DFT results

BiPt<sub>3</sub>O<sub>4</sub> (310) in Pm-3n, cubic was studied in DFT (PBEsol), where its E<sub>vac</sub> − E<sub>F</sub> equals 4.64 eV.
Fe<sub>2</sub>TiAl (311) in Fm-3m, cubic was studied in r2SCAN meta-GGA, where its E<sub>vac</sub> − E<sub>F</sub> equals 3.70 eV.
Within r2SCAN+rVV10, iron ditelluride (211) in Pa-3, cubic is found to have an E<sub>vac</sub> − E<sub>F</sub> of 4.94 eV.
Th<sub>2</sub>C<sub>2</sub>Sb (31-1) in C2/c, monoclinic was studied in r2SCAN meta-GGA, where its E<sub>vac</sub> − E<sub>F</sub> equals 3.08 eV.
The (101) surface of L10 FeNi in P4/mmm was studied in r2SCAN meta-GGA, where its E<sub>vac</sub> − E<sub>F</sub> equals 4.90 eV.
Within r2SCAN meta-GGA, CeSiC<sub>2</sub> (301) in I-42d, tetragonal is found to have an E<sub>vac</sub> − E<sub>F</sub> of 2.92 eV.
Nb<sub>3</sub>Zn (210) in Pm-3n, cubic was studied in r2SCAN meta-GGA, where its E<sub>vac</sub> − E<sub>F</sub> equals 4.10 eV.
Experiment gives Mo2C (phase not stated) a work function of 4.74 eV. dimolybdenum carbide (0001) in P-31m, trigonal was studied in r2SCAN meta-GGA, where its E<sub>vac</sub> − E<sub>F</sub> equals 5.10 eV.
Th<sub>4</sub>ScCoPd<sub>14</sub> (001) in C2/m, monoclinic was studied in r2SCAN meta-GGA, where its E<sub>vac</sub> − E<sub>F</sub> equals 4.08 eV.
TiBe (221) in Pm-3m, cubic was studied in r2SCAN meta-GGA, where its E<sub>vac</sub> − E<sub>F</sub> equals 4.03 eV.
Within r2SCAN+rVV10, Cr<sub>2</sub>Mn (10-12) in P-3m1, trigonal is found to have an E<sub>vac</sub> − E<sub>F</sub> of 3.99 eV.
Within r2SCAN meta-GGA, Zr<sub>2</sub>IrPd<sub>5</sub> (112) in P4/mmm, tetragonal is found to have an E<sub>vac</sub> − E<sub>F</sub> of 4.75 eV.
Within r2SCAN meta-GGA, YCoC (001) in P4<sub>2</sub>/mmc, tetragonal is found to have an E<sub>vac</sub> − E<sub>F</sub> of 1.97 eV.
The (010) surface of Mn4Ni3Al in Imm2 was studied in r2SCAN meta-GGA, where its E<sub>vac</sub> − E<sub>F</sub> equals 4.23 eV.
Pt<sub>2</sub>Ga<sub>3</sub>Si (111) in Pn-3m, cubic was studied in r2SCAN meta-GGA, where its E<sub>vac</sub> − E<sub>F</sub> equals 4.45 eV.
Within r2SCAN meta-GGA, the (001) surface of TiCu2Au in Pmmn is found to have an E<sub>vac</sub> − E<sub>F</sub> of 4.45 eV.
Experimentally, TiPt3 (Pm-3m) has a work function of 5.02 eV (single crystal, (111) face, ultraviolet photoelectron spectroscopy). Within r2SCAN meta-GGA, Cu3Au-type TiPt<sub>3</sub> (221) is found to have an E<sub>vac</sub> − E<sub>F</sub> of 4.80 eV.
SrPdSi (110) in P2<sub>1</sub>3, cubic was studied in r2SCAN meta-GGA, where its E<sub>vac</sub> − E<sub>F</sub> equals 2.53 eV.
The (100) surface of Bi2Ir2O7 in Fd-3m was studied in r2SCAN meta-GGA, where its E<sub>vac</sub> − E<sub>F</sub> equals 4.74 eV.
Mn<sub>22</sub>RuB<sub>6</sub> (010) in Cm, monoclinic was studied in r2SCAN meta-GGA, where its E<sub>vac</sub> − E<sub>F</sub> equals 4.48 eV.
Within r2SCAN meta-GGA, Ni<sub>2</sub>Pd<sub>3</sub> (105) in P4/mmm, tetragonal is found to have an E<sub>vac</sub> − E<sub>F</sub> of 4.91 eV.
The (0001) surface of Mn3Pd in P63/mmc was studied in r2SCAN meta-GGA, where its E<sub>vac</sub> − E<sub>F</sub> equals 4.48 eV.
Within r2SCAN meta-GGA, Ti<sub>3</sub>V<sub>2</sub>N<sub>5</sub> (101) in P2/c, monoclinic is found to have an E<sub>vac</sub> − E<sub>F</sub> of 2.99 eV.
Within r2SCAN meta-GGA, SnGe (110) in P2<sub>1</sub>/m, monoclinic is found to have an E<sub>vac</sub> − E<sub>F</sub> of 4.50 eV.
B2 cobalt aluminide (211) was studied in r2SCAN meta-GGA, where its E<sub>vac</sub> − E<sub>F</sub> equals 4.57 eV.
Within r2SCAN meta-GGA, full-Heusler Co<sub>2</sub>MnAl (210) is found to have an E<sub>vac</sub> − E<sub>F</sub> of 4.34 eV.
Within r2SCAN meta-GGA, Ba<sub>7</sub>Ir<sub>6</sub>O<sub>19</sub> (001) in C2/m, monoclinic is found to have an E<sub>vac</sub> − E<sub>F</sub> of 2.60 eV.
Mn<sub>3</sub>Ir (10-10) in P6<sub>3</sub>/mmc, hexagonal was studied in r2SCAN meta-GGA, where its E<sub>vac</sub> − E<sub>F</sub> equals 4.35 eV.
Ca<sub>5</sub>Cr<sub>3</sub>O<sub>13</sub> (10-11) in P6<sub>3</sub>/m, hexagonal was studied in r2SCAN meta-GGA, where its E<sub>vac</sub> − E<sub>F</sub> equals 3.88 eV.
The (110) surface of FeGa in P4/mmm was studied in r2SCAN meta-GGA, where its E<sub>vac</sub> − E<sub>F</sub> equals 4.50 eV.
Within DFT (PBEsol), VCo<sub>3</sub>Pd<sub>2</sub> (001) in C2/m, monoclinic is found to have an E<sub>vac</sub> − E<sub>F</sub> of 4.96 eV.
Within r2SCAN meta-GGA, B2 iron monosilicide (211) (spin-paired calculation) is found to have an E<sub>vac</sub> − E<sub>F</sub> of 4.85 eV.